Computed values

We ran PET-OMat-S (machine-learned potential) on Pt₃Cu₆TaTi₂ (Pmm2) and found that its bulk modulus is 162 GPa.
We ran SevenNet-l3i5 (machine-learned potential) on RuHfCa₂O₆ (C2/m) and found that its bulk modulus is 169 GPa.
We ran SevenNet-0 (machine-learned potential) on WNb₂CN₂ (P3m1) and found that its bulk modulus is 268 GPa.
We ran PBE on wurtzite beryllium telluride (P6₃mc) (remark: doubtful: the cell isn't fully relaxed) and found that its bulk modulus is 120 GPa. In the lab, BeTe (zinc blende (B3), F-43m) shows a bulk modulus of 66.8 GPa (powder, 300 K).
When hexagonal-diamond germanium (P6₃/mmc) is calculated with PBE, the bulk modulus is 58 GPa. Experiment gives Ge (diamond, Fd-3m) a bulk modulus of 75 GPa (single crystal, adiabatic).
When In2AlP3 (P3m1) (on the lattice of In2AlAs3) is calculated with LDA, the bulk modulus is 46 GPa.
We ran PET-OMat-S (machine-learned potential) on Ga₆PAs₂Sb₃ (P3m1) and found that its bulk modulus is 52 GPa.
We ran SevenNet-l3i5 (machine-learned potential) on ordered NiGe₀.₂₅Si₀.₇₅ (R3) and found that its bulk modulus is 164 GPa.
When RuAl₂ (Fm-3m) is calculated with optB86b-vdW, the bulk modulus is 131 GPa.
When cubic CsPbCl3 (Pm-3m) is calculated with PBEsol, the bulk modulus is 25 GPa. Experiment gives CsPbCl3 (Pm-3m) a bulk modulus of 20.5 GPa (cubic perovskite, 323 K, adiabatic, from single-crystal constants, pulse ultrasonic elastic constants).
We ran PET-OMAD-S (machine-learned potential) on Mg₂GePBr₃ (P4/mmm) and found that its bulk modulus is 50 GPa.
We ran PET-MAD-S 1.6 (machine-learned potential) on ordered InP₀.₂As₀.₈ (R3m) and found that its bulk modulus is 57 GPa.